Calculated properties

At the DFT-r2SCAN level, the (1-10) surface plane of Zn17Ti15N32 (P1, no. 1) shows a surface formation energy of 1.53 J m-2.
According to DFT-r2SCAN, He in an interstitial position in Sc2Hf5N8 (I4/mmm, no. 139) has a change in total magnetization of the cell upon insertion of one He atom of 0.00 Bohr magnetons.
At the r2SCAN+rVV10 level, Al4As2S3 (Cmc21, no. 36) shows a magnetic moment of 0.00 μB/atom.
According to DFT-r2SCAN, the (103) surface plane of IrCu2Zn (P4/nmm, no. 129) has an electron work function of 4.82 eV.
According to r2SCAN+rVV10, Na2ZnH2Te (Cmc21, no. 36) has an E_form of -0.49 eV/atom.
At the DFT-r2SCAN level, a neutral Se-site vacancy in Ca8Cd7As6Se6 (Cm, no. 8) (Se-rich regime) shows a defect formation enthalpy ΔHf of 3.57 eV.
At the r2SCAN+U level, Lu2WO6 (P2/c, no. 13) shows a crystal density of 9.74 g/cm3.
According to DFT-r2SCAN, the (111) surface plane of Ba4Ir3Si20 (Pm-3n, no. 223) has a surface formation energy of 1.00 J m-2.
According to DFT-r2SCAN, TlCd2O2(BO3) (Pbam, no. 55) has an electron Fröhlich coupling constant α of 1.25, a Fröhlich polaron binding energy for electrons of 65.0 meV, an electron large-polaron effective mass of 0.352 m_0, a high-frequency dielectric constant ε∞ used in the polaron model of 4.64, a static dielectric constant used in the polaron calculation of 13.0 and a mode-averaged longitudinal polar-optical phonon energy of 51 meV.
According to DFT-HSE06, Li2AlBS4 (I-4, no. 82) has a computed lowest direct bandgap of 4.06 eV, a crystal density of 2.16 g/cm3 and an energy above the lowest-energy combination of other phases of 29 meV per atom.
According to DFT-r2SCAN, Ti4Os5Ge (C2/m, no. 12) has a volume per atom of 14.4 Å³ per atom.
At the DFT-r2SCAN level, Ca2CuAu2 (C2/c, no. 15) shows a magnetic moment of 0.00 μB/atom.
According to DFT-r2SCAN, ZnAl12 (P63/m, no. 176) has a volume per atom of 15.9 Å³ per atom.
According to DFT-r2SCAN, the (010) surface of Hg2CdZnS4 (P2) has a surface formation energy of 0.19 J m-2.
According to r2SCAN+rVV10, NaLi2Mg6Ga3Te12 (I-42m, no. 121) has a shear modulus G of 12 GPa and an E of 32 GPa.
At the DFT-r2SCAN level, Ru4Cu (P-3m1, no. 164) shows a volume per atom of 13.2 Å³ per atom.
According to DFT-r2SCAN, Ti5Ge3 (P63/mcm, no. 193) has a shear modulus G of 89 GPa and an E of 220 GPa.
According to DFT-r2SCAN, the (10-11) surface plane of Lu27In7ZrN35 (R3, no. 146) has a surface formation energy of 1.95 J m-2.
According to HSE06 (on a learned potential's structures, which DFT didn't relax again where its forces were small, with any size correction from that potential's own relaxations, and in HSE06's lattice), rhombohedral CaUO4 (ion: O, by: vacancy, directions: 3) has an O vacancy migration barrier for 3D diffusion (HSE06) of 4.09 eV.
At the DFT-HSE06 level, Ba2PbO3 (P213) shows a computed lowest direct bandgap of 3.91 eV.
At the r2SCAN+rVV10 level, Hg2SnSe4 (I-4, no. 82) shows a computed energy gap of 0.54 eV.
According to DFT-r2SCAN, Zr10Pb3B16 (P3m1) has a crystal elongation from the Wulff construction of 1, a proportion of the equilibrium particle surface occupied by the dominant facet type of 87 % and a mean surface energy of the equilibrium morphology of 0.48 J m-2.
According to DFT-r2SCAN, the (110) surface plane of YZrRe2Os2 (Cmc21, no. 36) has a surface formation energy of 2.51 J m-2.
At the r2SCAN+rVV10 level, alpha-ScO(OH) (Pnma) shows a K0 of 113 GPa. Measurements on it find a bulk modulus of 101 GPa (powder, in situ X-ray diffraction to 4.12 GPa).
At the DFT-r2SCAN level, the (10-10) surface of Na4Li3Ag2Mg3Te8 (P3m1) shows a surface formation energy of 0.37 J m-2.
At the r2SCAN+rVV10 level, PdTe3 (P63mc, no. 186) shows a magnetic moment of 0.00 μB/atom.
At the DFT-r2SCAN level, the (11-20) surface plane of La2Cr2Co12Si3 (R-3m, no. 166) shows a surface formation energy of 1.80 J m-2.
According to PBEsol, at the ground state's structure, NaGdCl4 (P-1, no. 2) has an estimated depth of the Ce³⁺ 5d level below the conduction band edge of 0.97 eV.
At the DFT-r2SCAN level, MgBe10C4N2 (P-4m2, no. 115) shows an E_form of -0.53 eV/atom.
At the r2SCAN+rVV10 level, AgAsS2 (P-1, no. 2) (without spin polarization) shows a crystal density of 4.61 g/cm3 and an E_coh of 3.24 eV/atom. Experiment gives AgAsS2 (smithite, C2/c) a density of 4.926 g/cm³ (calculated from measured cell, X-ray).
At the r2SCAN+rVV10 level, CuAlF6 (P21/c, no. 14) shows a computed energy gap of 2.00 eV.
At the HSEsol level, KNa2Ge3S6 (P-1, no. 2) shows a magnetic moment of 0.00 μB/atom.